DFT results

According to DFT-HSE06, tetragonal InTlSe₂ (space group I4/mcm) has a calculated smallest direct gap of 1.21 eV and a calculated SOC-corrected band gap of 1.00 eV. Experiment gives it a smallest direct gap of 1.36 eV (TlSe type, single crystal, forbidden direct transition, extrapolated to zero pressure, optical absorption) and a band gap of 1.22 eV (single crystal, 300 K, indirect). At the DFT-r2SCAN level, monoclinic ordered Ba₃Sb₀.₅P₁.₅ (space group P2₁/m) shows a calculated smallest direct gap of 0.86 eV. At the DFT-HSE06 level, triclinic LiGeSe₂ (space group P1̄) shows a calculated smallest direct gap of 2.12 eV and a calculated SOC-corrected band gap of 2.05 eV. When LiGeSe2 (P-1) is measured, the band gap is 2.08 eV (UV-visible-NIR diffuse reflectance). At the DFT-r2SCAN level, hexagonal InPO₄ (space group P6₂22) shows a calculated smallest direct gap of 3.91 eV. At the DFT-HSE06 level, rhombohedral Ba₃As₂O₈ (space group R3̄m) shows a calculated smallest direct gap of 6.49 eV. According to DFT-HSE06, rhombohedral LuBi₃O₆ (lutetium bismuth oxide) (space group R3̄) has a calculated smallest direct gap of 3.58 eV and a calculated SOC-corrected band gap of 3.17 eV. At the DFT-HSE06 level, tetragonal CaC₂ (calcium carbide) (space group I4/mmm) shows a calculated smallest direct gap of 3.72 eV. According to DFT-HSE06, orthorhombic Y₃BiO₇ (yttrium bismuth oxide) (space group Cmcm) has a calculated smallest direct gap of 3.12 eV and a calculated SOC-corrected band gap of 2.92 eV. At the DFT-HSE06 level, MgS (space group F-43m) shows a calculated smallest direct gap of 4.57 eV. At the DFT-r2SCAN level, t-AlF₃ shows a calculated smallest direct gap of 8.61 eV. As measured, AlF3 (R-3c) has a band gap of 11.0 eV (approximate value). According to DFT-HSE06, orthorhombic In₂AlN₃ (indium aluminum nitride) (space group Cmc2₁) has a calculated smallest direct gap of 2.06 eV and a calculated SOC-corrected band gap of 2.06 eV. At the DFT-HSE06 level, Ca2Pd3O8 (space group R-3m) shows a calculated smallest direct gap of 2.82 eV. According to DFT-r2SCAN, monoclinic AgCdAlTe₃ (silver cadmium aluminum telluride) (space group Cm) has a calculated smallest direct gap of 0.92 eV. At the DFT-HSE06 level, wurtzite CdTe (space group P6₃mc) shows a calculated smallest direct gap of 1.61 eV and a calculated SOC-corrected band gap of 1.31 eV. Measurements on CdTe (P63mc) find a band gap of 1.47 eV (film, UV-Vis absorption). At the DFT-HSE06 level, rhombohedral InMg₂SbO₆ (space group R3) shows a calculated smallest direct gap of 4.17 eV. At the DFT-HSE06 level, tetragonal ZnBaAsF (space group P4/nmm) shows a calculated smallest direct gap of 1.01 eV and a calculated SOC-corrected band gap of 0.90 eV.